Crystal; Symmetry; Case; Theory; Remark; Result; experiment
BiAsSb2S3Te3; Pm; -; HSE06+D3(BJ); doubtful; absorption edge at α = 10 μm⁻¹ 1.307 eV; -
CdIn4Sb4Se; R3m; -; DFT-HSE06; -; calculated direct band gap 0.308 eV; -
strontium hafnate; Cmcm; +2% uniaxial strain along [100]; HSEsol; -; calculated direct band gap 4.905 eV; SrHfO3 (Pnma): band gap = 6.1 eV (film, spectroscopic ellipsometry)
Ga2Sn4BiAs; Aem2; +3.6% biaxial strain in the (001) plane, other dimensions held; DFT-HSE06; -; "average DOS within approximately ±0.4 eV of the Fermi level 0.104 states/eV per atom; strain energy 23.70 meV per atom; mean in-plane normal stress in the tension-positive convention 3.060 GPa"; -
ordered PdSi2.5Ge0.5P2; P1; -3% uniaxial strain along [010]; SCAN; -; calculated electronic band gap 0.26 eV; -
CsMg2Cu2As3 (cesium magnesium copper arsenide); Pmmm; -; DFT-HSE06; -; calculated electronic band gap 0.00 eV; -
TiSn2S6 (titanium tin sulfide); P-31m; -; DFT-HSE06; -; calculated direct band gap 1.199 eV; -
Cd4HgZnTe6; P3m1; -; B3LYP; -; calculated electronic band gap 1.38 eV; -
Hf4NiSb (hafnium nickel antimonide); P4/mcc; -; DFT-r2SCAN; -; E_form -0.36 eV atom⁻¹; -
ordered Cd0.75Mg0.125Zn0.125S0.75Se0.25; Fmm2; +1.2% biaxial strain in the (010) plane; DFT-PBEsol; -; conduction-band effective mass 0.12 m₀; -
Ag3POTe3; Cm; -; DFT-HSE06; -; calculated electronic band gap 0.89 eV; -
Sc2MnAuC (scandium manganese gold carbide); P4/mmm; -; DFT-HSE06; not the ground state; "average DOS within approximately ±0.2 eV of the Fermi level 0.256 states/eV per atom; spin polarization around the Fermi energy 40.54 %"; -